Calculations on interstitial sulfur in ScMgAl2 in P4/mmm with DFT (r2SCAN) yield a binding energy of one added S atom of -0.13 eV, a volume that one added S atom takes up of 26.1 Å³ and a change of the cell's net moment with one S atom added of 0.00 μB.

With r²SCAN+rVV10, we obtain for the (111) surface plane of BaBS3 in P1 (remark: may be polar) a surface energy of 0.5 J/m2.

Calculations on YFeAl4 in P21/m with DFT (r2SCAN) yield a net magnetic moment of 0.0 μB/atom.

Calculations on VOCl in Pmmn with r²SCAN+U+rVV10 yield a volume of 16 Å³/atom. Experimentally, VOCl (Pmmn) has a volume of 16.44 Å³/atom (diffraction).

Calculations on ordered CdTe0.2S0.8 in I-4 with hybrid DFT (HSE06) yield a computed band gap of 1.9 eV. Experimentally, CdTe0.2S0.8 (alloy, wurtzite, P63mc) has an optical gap of 2.0 eV (film, direct allowed transition, optical transmission).

Calculations on Cs2RbYCl6 in Fm-3m with r²SCAN+U ΔSCF, scaled to measurement yield an estimated energy of Ce³⁺'s lowest 4f-5d absorption of 3.66 eV.

With DFT (r2SCAN), we obtain for Fe6Ga2Al in P-3m1 a net magnetic moment of 1.6 μB/atom.

Calculations on Ta4Fe3 in P6/mmm with r²SCAN+rVV10 yield a shear modulus of 110 GPa and a Young's modulus of 280 GPa.